r²SCAN predicts that gamma'-molybdenum monocarbide (P63/mmc, hexagonal) (external pressure of 8 GPa) has an average volume per atom of 10.2 Å³ per atom.

HSE predicts that ZnPdLuYO6 (R3, rhombohedral) has an average volume per atom of 11.7 Å³ per atom.

HSE predicts that BaAl2H2 (P-3m1) has an average volume per atom of 18.4 Å³ per atom.

GGA-PBEsol gives Sr2Ga2Al2TeS7 (Cm) (-1.2% uniaxial strain along [100]) an average volume per atom of 23.8 Å³ per atom.

GGA-PBEsol gives TlAgTe (Pnma, orthorhombic) an average volume per atom of 26.8 Å³ per atom. As measured, it has a volume of 27.44 Å³/atom (diffraction).

AM05 predicts that ZnAu2Pd2 (I4/mmm, tetragonal) has an average volume per atom of 15.1 Å³ per atom.

HSE predicts that SnCo2Mn (Fm-3m, cubic) (-3% strain applied along the [110] axis) (remark: doubtful) has an average volume per atom of 14.7 Å³ per atom. In experiments on unstrained SnCo2Mn (Fm-3m), the volume is 13.57 Å³/atom (diffraction).

GGA-PBEsol predicts that GaMg2 (P-62m, hexagonal) has an average volume per atom of 19.7 Å³ per atom. In experiments on GaMg2 (P-62c), the volume is 20.15 Å³/atom (diffraction).